{"compound": "HfZrS4", "space_group": "P-3m1", "system": "(0001) biaxial strain, ε = +1.6%", "method": "PBE+D3(BJ)", "lattice constant a [Å]": 3.675, "lattice constant c [Å]": 11.39, "density [g/cm³]": 4.962, "mean distance to the nearest neighbour [Å]": 2.560, "shortest distance from Hf to its first shell of neighbours [Å]": 2.556, "longest distance from Hf to its first shell of neighbours [Å]": 2.556}
{"compound": "AuGa", "space_group": "Pnma", "measured": "volume 17.14 Å³/atom (diffraction)", "method": "PBEsol", "volume [Å³ per atom]": 17.4}
{"compound": "Cd2HfSnO6", "space_group": "I4/m", "method": "PBE", "energy of formation [eV per atom]": -1.88}
{"compound": "RuFe6", "space_group": "C2/m", "system": "+3% uniaxial strain along [010], other dimensions held", "method": "PBEsol", "calculated band gap [eV]": 0.00}
{"compound": "In3GaSb4", "space_group": "Cm", "method": "PBE", "volume [Å³ per atom]": 34.9}
{"compound": "ZnAl2O4 spinel", "space_group": "Fd-3m", "system": "+1.5% [111] uniaxial strain", "method": "SevenNet-l3i5 (machine-learned potential)", "energy relative to the unstrained cell [meV/atom]": 2.192, "uniaxial stress, positive in tension [GPa]": 4.808}
{"compound": "W2MoReS8", "space_group": "Imm2", "system": "-3.6% uniaxial strain along [100]", "method": "GFN1-xTB (tight binding)", "remark": "doubtful: it relaxed to a cell whose proportions differ from the given one's by over 8%", "density of states within about 0.4 eV of the Fermi level [states/eV per atom]": 0.233, "energy relative to the unstrained cell [meV/atom]": 9.505, "uniaxial stress, positive in tension [GPa]": -4.545}
{"compound": "O3-NaCoO2", "space_group": "R-3m", "system": "at 10 GPa", "method": "SCAN", "volume [Å³ per atom]": 8.8}
{"compound": "double perovskite Ba2CoMoO6", "system": "(001) biaxial strain, ε = -2%", "method": "PBEsol", "net moment [μB per atom]": 0.30}
{"compound": "PbCo2ZrO6", "space_group": "P4/mmm", "method": "PBE", "remark": "doubtful", "net moment [μB per atom]": 0.05}
{"compound": "Pt7Cu", "space_group": "Fm-3m", "method": "PBE", "density of states within about 0.2 eV of the Fermi level [states/eV per atom]": 1.278}
{"compound": "cubic BaSnO3", "system": "+1.5% [110] uniaxial strain", "method": "rigid-ion Morse (force field)", "energy relative to the unstrained cell [meV/atom]": 2.245, "uniaxial stress, positive in tension [GPa]": 3.393}
{"compound": "Sb4S3Se3", "space_group": "Pmc2_1", "system": "+1.2% [001] uniaxial strain", "method": "PBEsol+D3", "mean electron mass [electron masses]": 0.39}
{"compound": "PbSi2", "space_group": "P3m1", "method": "LDA", "volume [Å³ per atom]": 24.7}
{"compound": "berlinite AlPO4", "space_group": "P3121", "system": "+1% biaxial strain in the (0001) plane", "measured": "unstrained AlPO4 (P3121): density 2.57 g/cm³ (printed as specific gravity); unstrained AlPO4 (berlinite (α-quartz type), P3121): a = 4.942, c = 10.97 Å (298 K, X-ray diffraction)", "method": "PBE", "lattice constant a [Å]": 5.107, "lattice constant c [Å]": 11.15, "density [g/cm³]": 2.413, "mean distance to the nearest neighbour [Å]": 1.585, "shortest distance from P to its first shell of neighbours [Å]": 1.549, "longest distance from P to its first shell of neighbours [Å]": 1.551}
{"compound": "W4SSe7", "space_group": "P3m1", "system": "(0001) biaxial strain, ε∥ = +2%, ε⊥ = 0", "method": "PBE+D3(BJ)", "mean distance to the nearest neighbour [Å]": 2.527, "shortest distance from S to its first shell of neighbours [Å]": 2.439, "longest distance from S to its first shell of neighbours [Å]": 2.439}
{"compound": "Pb2SSe", "space_group": "Imma", "method": "PBEsol", "density [g/cm³]": 8.079, "mean distance to the nearest neighbour [Å]": 2.980, "lattice constant a [Å]": 8.485, "lattice constant b [Å]": 12.00, "lattice constant c [Å]": 8.486}
{"compound": "GaAlNP", "space_group": "P3m1", "method": "PBEsol", "volume [Å³ per atom]": 15.4}
{"compound": "HfZr3Nb2N6", "space_group": "P3m1", "method": "MACE-MPA-0 (machine-learned potential)", "energy of formation [eV per atom]": -1.51}
{"compound": "Sn2Zn3O5", "space_group": "Imm2", "method": "SevenNet-l3i5 (machine-learned potential)", "bulk modulus [GPa]": 28}
{"compound": "AsSbSeTe2", "space_group": "Imm2", "method": "PBEsol+D3", "density of states within about 0.2 eV of the Fermi level [states/eV per atom]": 0.600}
{"compound": "Zn3InPAs2", "space_group": "P-6m2", "method": "PET-OMAD-S (machine-learned potential)", "volume [Å³ per atom]": 20.4}
{"compound": "Ge7Si5", "space_group": "Cm", "method": "Tersoff (force field)", "volume [Å³ per atom]": 21.5}
{"compound": "NbOBr3", "space_group": "C2/m", "method": "rVV10", "bulk modulus [GPa]": 26}